HSE run on BaMg2P2 (space group I4/mmm) finished: calculated Eg^dir = 1.94 eV
HSE run on KBF4 (space group R3m, No. 160) finished: calculated Eg^dir = 10.52 eV
HSE run on LaPI (space group P2_1/c, No. 14) finished: calculated Eg^dir = 1.92 eV
HSEsol run on BaSrHg2O4 (space group P2/m, No. 10) finished: calculated Eg^dir = 3.65 eV, mass density = 6.72 g/cm^3, E_hull (compound itself excluded from the hull) = 10 meV per atom
r²SCAN run on CaSO4 (space group P3121), no spin finished: calculated Eg^dir = 6.62 eV
HSE run on As2Te3 (space group P21/c) finished: calculated Eg^dir = 1.29 eV [measured: band gap 1.0 eV]
r²SCAN run on Li2BeF4 (space group P-3m1, No. 164) finished: calculated Eg^dir = 9.47 eV
HSE run on LaAuOSe (space group Cmme, No. 67) finished: calculated Eg^dir = 1.86 eV
r2SCAN+rVV10 run on CaBi2S4 (space group I-42d, No. 122) finished: calculated Eg^dir = 1.93 eV
HSE run on ilmenite-type MgGeO3 finished: calculated Eg^dir = 6.15 eV, mass density = 4.98 g/cm^3, E_hull (compound itself excluded from the hull) = 14 meV per atom [measured: density 4.97 g/cm³ (ilmenite); MgGeO3 (Pbca): optical gap 5.68 eV (polycrystal, 295 K, diffuse reflectance)]
HSE run on K2ZnSiO4 (space group Pc, No. 7) finished: calculated Eg^dir = 5.47 eV
HSE run on Sm6O8(O2) (space group C2/m, No. 12) (remark: 4f levels left out) finished: calculated Eg^dir = 5.28 eV